r2SCAN meta-GGA gives the (110) surface plane of CeSi2 (I4_1/amd) (slab thickness = 5.7 Å) a vacuum work function of 3.61 eV.
HSE06 hybrid DFT predicts that TiHf6Zr2 (Amm2) has a cell volume per atom of 21.9 Å3/atom.
SCAN predicts that a neutral vacant Ge site in A15 Mo3Ge (Pm-3n) (cell size N_atoms = 32) has a DOS within ~0.4 eV of EF of 0.463 states/eV per atom.
HSE06 hybrid DFT predicts that Si substituting for Ge in Ag2CdGeS4 (Pmn21) (1 in 4) has a calculated widest DOS gap near the Fermi level EF of 1.901 eV and a calculated ε(lowest unoccupied) − ε(highest occupied) of 1.901 eV. Experimentally, undoped Ag2CdGeS4 (Pna21) has a band gap of 2.32 eV (UV/vis/NIR diffuse reflectance).
WC predicts that Mg2ZnAl3Sb3Te3 (Cm) has a formation energy of -0.36 eV per atom.
SCAN predicts that the (010) surface plane of Ge5Si (P2_1/m) (film thickness: 8.0 Å, termination: H) (remark: doubtful: it includes the strain energy of another functional's geometry) has an excess energy per unit surface area vs. the bulk and free H2 molecules of 0.323 J/m^2.
r2SCAN meta-GGA gives Sc3Zn4Sn2 (P-62m) a stiffness matrix element C33 of 140.6 GPa, a stiffness matrix element C44 of 72.51 GPa, a VRH Poisson's ratio of 0.254, a longitudinal wave velocity of the polycrystalline aggregate of 4.952 km/s, an isotropic aggregate VS of 2.843 km/s and an elastic-constant Debye temperature TD of 352.5 K.
evGW0@r2SCAN predicts that ordered In0.2Ga0.8Sb (Imm2) (remark: doubtful) has an optical constant n at 589 nm of 4.529 and an extinction coefficient at 589 nm of 0.584.
OFR2 gives MgNi2P2 (I4/mmm) (remark: doubtful: it includes the strain energy of another functional's geometry) a formation energy of -0.56 eV per atom.
GGA-PBEsol predicts that the (110) surface plane of Fe5Pt4Pd (P2/m) (slab thickness = 4.6 Å) has a DOS within ~0.2 eV of EF of 0.884 states/eV per atom, an electron spin polarization in an energy window around EF of -48.05 % and a largest atomic spin magnetic moment of 3.032 μB.
GGA-PBEsol predicts that PbMgAsO4Cl (C2/c) (remark: doubtful) has a hole conductivity effective mass (directional harmonic mean) of 2.371 m0.
r2SCAN meta-GGA gives a neutral vacant Pt site in Sc2IrPt (Cmmm) (32-atom host supercell, chemical potentials taken from the elemental phases) a formation energy of 1.93 eV.
DFT-LDA predicts that a (100)-cut slab of KMnF3 (roughly 9 Å in thickness, outermost F sites occupied by Br) has a magnetic moment of 1.00 μ_B/atom.
r2SCAN meta-GGA gives Mg2Zn3STe4 (R3m) a formation energy of -0.85 eV per atom.
r2SCAN meta-GGA gives a substitutional Cu impurity at the Mn site (7-fold site) in LaMn3Ge2 (P6_3/mmc) (4.17% Cu doping) (remark: doubtful: the cells may be in different spin or electronic states, so their differences needn't come from the stated change) an a-axis length of 4.223 angstrom, a unit cell dimension c of 14.30 angstrom, an average distance from the dopant site to its 7 nearest neighbors of 2.531 angstrom and a relative variation of the volume per atom of -3.455 %.
rev-vdW-DF2 gives TaAt4 (C2/m) (remark: doubtful: it includes the strain energy of another functional's geometry) a formation energy of -0.38 eV per atom.
HSE06 hybrid DFT predicts that a substitutional Sn impurity at the In site (site 1 of 5) in Ba2AgIn7 (C222) (1/21 substitution) has a ΔE_sub of 0.07 eV.
SCAN+rVV10 predicts that MgHfIr2 (P4/mmm) has a calculated band gap Eg of 0.00 eV.
r2SCAN meta-GGA gives the (10-11) surface plane of Rh3Sn4 (R-3m) (slab thickness = 10.5 Å) a vacuum work function of 4.32 eV.
GGA-PBEsol predicts that a substitutional Te impurity at the P site (9-fold site) in Pd2P (Cmc2_1) (12.5% Te doping) has an a-axis length of 3.290 angstrom, a lattice constant b of 16.73 angstrom, a unit cell dimension c of 6.437 angstrom, an average distance from the dopant site to its 9 nearest neighbors of 2.694 angstrom and a relative variation of the volume per atom of 3.913 %.
r2SCAN meta-GGA predicts that a substitutional Ta impurity at the Mg site in double perovskite MgLa2GeO6 (1/4 substitution) has a M_tot per cell of 3 μB and a largest atomic spin magnetic moment of 1.133 μB.
HSE06 hybrid DFT predicts that BaMgIn2Ga2 (P-3m1) has a DOS within ~0.4 eV of EF of 0.413 states/eV per atom.
AM05 gives cubic BaSnO3 a cell volume per atom of 14.4 Å3/atom. As measured, it has a volume of 13.87 Å³/atom (diffraction).
r2SCAN meta-GGA gives the (110) surface plane of Ta2Ru3IrAl2 (P4mm) (slab thickness = 6.5 Å) a DOS within ~0.2 eV of EF of 0.582 states/eV per atom.
TM predicts that the (10-11) surface plane of Co2PdNi2 (R-3m) (slab thickness = 8.8 Å) (remark: doubtful: it includes the strain energy of another functional's geometry) has an E_surf of 2.59 J/m^2.
MS1 gives Au3Ag7In2 (P3m1) a DOS within ~0.4 eV of EF of 0.319 states/eV per atom.
WC gives a substitutional Na impurity at the Ca site in Ca3YAu4 (Im-3m) (1/12 substitution) (remark: doubtful: it includes the strain energy of another functional's geometry) a ΔE_sub of 1.08 eV.
SG4 predicts that Ta5W4Pd (P4/mmm) has a DOS within ~0.2 eV of EF of 0.793 states/eV per atom.
HSE06 hybrid DFT predicts that the (10-10) surface plane of Ca4Zn3Sn (R-3m) (slab thickness = 7.5 Å) has a calculated band gap Eg of 0.00 eV.
HISS predicts that Ag substituting for Zn (site 5 of 7) in MgHfZn11 (P-1) (1 in 22) has a DOS within ~0.4 eV of EF of 0.193 states/eV per atom.
GGA-PBEsol predicts that Al2S2Te (I41md) has a formation energy of -0.86 eV per atom.
DFT-LDA predicts that a neutral vacant C site in Si5CGe4 (I-4) (40-atom host supercell, chemical potentials taken from the elemental phases) (remark: doubtful: it includes the strain energy of another functional's geometry) has a formation energy of 2.01 eV.